Computed values

With r²SCAN+D3(BJ), we obtain for indium monosulfide (R3m) (remark: without LO-TO splitting) a highest-frequency Γ mode without LO–TO splitting of 296 cm^-1. In experiments on InS (Pnnm), the highest zone-centre phonon is 317.6 cm⁻¹ (single crystal, 300 K, Raman scattering).

With SevenNet-l3i5 (machine-learned potential), we obtain for Mn2PtNi5 (P4/mmm) (remark: without LO-TO splitting) a highest-frequency Γ mode without LO–TO splitting of 253 cm^-1.